Ba2BiTaO6 (P4/mmm) was studied in revPBE, where its electronic density of states near the Fermi level (within about 0.2 eV) equals 0.104 states/eV per atom.
Within MACE-MPA-0 (machine-learned potential), PbSrTi2O6 (P4/mmm) (at 5 GPa) is found to have a volume per atom of 12.1 A^3/atom.
BaSrTiZrO6 (F-43m) (-2.4% biaxial strain in the (001) plane) was studied in GGA-PBE, where its electron effective mass equals 0.58 m₀.
ordered Sn0.375Si0.125Ge0.5 (P3m1) was studied in r2SCAN meta-GGA, where its lowest zone-center optical phonon frequency (negative if imaginary) equals 32.08 cm^-1.
Within DFT-LDA, TlSe-type TlInS2 is found to have a lowest zone-center optical phonon frequency (negative if imaginary) of 21.58 cm^-1.
Ga2AlP3 (P3m1) (on the lattice of Ga2AlAs3) was studied in GW (G₀W₀@PBE), where its calculated bandgap energy equals 1.50 eV.
Cs2PdAs2 (Cmcm) was studied in r2SCAN meta-GGA, where its lowest zone-center optical phonon frequency (negative if imaginary) equals 36.28 cm^-1.
AlBNSb (P-6m2) was studied in HSE06 hybrid DFT (remark: doubtful: the step to a band edge, which was taken from another method's bands, may not hold here), where its calculated lowest direct band-gap energy E_dir equals 0.586 eV.
Within GGA-PBEsol, SrCd3F8 (Pm-3m) is found to have a volume per atom of 13.8 A^3/atom.
half-Heusler HfNiSn was studied in PET-MAD-S 1.6 (machine-learned potential), where its volume per atom equals 18.6 A^3/atom. Experiment gives HfNiSn (F-43m) a volume of 18.76 Å³/atom (diffraction).
Within r2SCAN meta-GGA, Co3Ni3Cd2N2 (Pmmm) (+4.5% uniaxial strain along [100], other dimensions held) is found to have a net magnetic moment μ of 0.50 μB per atom.
Within DFT-LDA, SnSi2Ge3 (P3m1) (+3% biaxial strain in the (0001) plane, other dimensions held) is found to have an electronic density of states near the Fermi level (within about 0.2 eV) of 0.046 states/eV per atom.
Within r2SCAN+D3(BJ), CdI2 (P4_2/nmc) (on the lattice of HgI2) is found to have a ⟨d_NN⟩ of 2.806 angstrom and an average of the 4 shortest interatomic distances from the Cd site of 2.806 angstrom.
Within MACE-MPA-0 (machine-learned potential), GaIn3As3Sb (Pmm2) is found to have a formation energy per atom of -0.21 eV per atom.
V3MoO6 (R3) (+0.8% biaxial strain in the (0001) plane) was studied in PET-OMat-S (machine-learned potential), where its volume per atom equals 11.3 A^3/atom.
HfTiO4 (C2/m) was studied in r2SCAN meta-GGA, where its electron effective mass equals 2.24 m₀.
Si3As4 (P31c) (-3.6% biaxial strain in the (0001) plane, other dimensions held) was studied in GGA-PBEsol (remark: doubtful: the gap is so narrow that the bands may be crossed or inverted), where its calculated lowest direct band-gap energy E_dir equals 0.102 eV.
SnSi5C6 (Cm) (-1% biaxial strain in the (001) plane) was studied in GGA-PBE, where its calculated lowest direct band-gap energy E_dir equals 1.503 eV.
Within HSE06 hybrid DFT, a nanosheet of CuBr is found to have a calculated lowest direct band-gap energy E_dir of 3.251 eV.
Within GGA-PBE, CoSi (Pnma) is found to have a volumetric mass density of 6.201 g/cm³, a ⟨d_NN⟩ of 2.281 angstrom, a unit-cell edge length a of 5.331 angstrom, a b of 2.915 angstrom, a unit-cell parameter c of 5.999 angstrom and an average of the 10 shortest interatomic distances from the Co site of 2.501 angstrom. Experimentally, CoSi (P213) has a density of 6.56 g/cm³ (300 K).
Within r2SCAN meta-GGA, monoclinic HfO2 (P21/c) (-1.2% biaxial strain in the (001) plane) is found to have an electron effective mass of 1.35 m₀.
InAl2As3 (P3m1) (-3% biaxial strain in the (0001) plane) was studied in GLLB-SC, where its calculated bandgap energy equals 1.57 eV.
Ge9Si2C5 (Pm) (at 4 GPa) was studied in GGA-PBEsol, where its electronic density of states near the Fermi level (within about 0.4 eV) equals 0.255 states/eV per atom.
Within r2SCAN meta-GGA, VTi3Si2Ge2 (Pm) (+2.4% biaxial strain in the (010) plane) is found to have a longest Ge bond length in the first coordination shell of 3.032 angstrom and a strain perpendicular to the (010) plane of -1.859 %.
Within HSEsol, Ba2ZrTiO6 (Amm2) (+2% biaxial strain in the (100) plane) is found to have a calculated bandgap energy of 4.41 eV. In the lab, unstrained Ba2ZrTiO6 (alloy, Pm-3m) shows a band gap of 3.3 eV (diffuse reflectance).
Within GGA-PBE, ε-FeSi-type NiSi (-3% uniaxial strain along [111]) is found to have an energy relative to the unstrained structure of 6.225 meV atom⁻¹ and a σ_uniaxial (tensile > 0) of -5.362 GPa.
NbWMo2S8 (Imm2) (+3% biaxial strain in the (010) plane) was studied in PBE+D3(BJ), where its longest Nb bond length in the first coordination shell equals 2.477 angstrom and its strain perpendicular to the (010) plane equals -0.759 %.
WMoS2Se2 (Pm) (-4.5% biaxial strain in the (001) plane, other dimensions held) was studied in GW (G₀W₀@PBE) (remark: doubtful), where its calculated bandgap energy equals 1.07 eV. Experimentally, WMoS2Se2 (alloy, P63/mmc) has an optical gap of 1.74 eV (nanostructure, UV-Vis absorbance).
Within HSE06@PBE, a nanosheet of SnS2 (+4.5% biaxial strain in its plane) is found to have an IP of 7.62 eV.
Within SevenNet-l3i5 (machine-learned potential), Ag2GaAlO4 (P-3m1) is found to have a B_0 of 145 GPa.
Within GGA-PBE, L12 MnNi3 (Pm-3m) (+2% uniaxial strain along [111], other dimensions held) is found to have an electronic density of states near the Fermi level (within about 0.2 eV) of 0.991 states/eV per atom, a spin polarization near E_F of -3.36 %, a largest atomic spin magnetic moment of 3.292 μB, an energy relative to the unstrained structure of 4.693 meV atom⁻¹ and a σ_uniaxial (tensile > 0) of 6.386 GPa. In the lab, unstrained MnNi3 (Pm-3m) shows an ordered moment of 3.2 μB (for Mn, ordered alloy).
Fe3CoNi (R3m) (at 1.5 GPa) was studied in GGA-PBEsol (remark: doubtful), where its electronic density of states near the Fermi level (within about 0.2 eV) equals 1.452 states/eV per atom.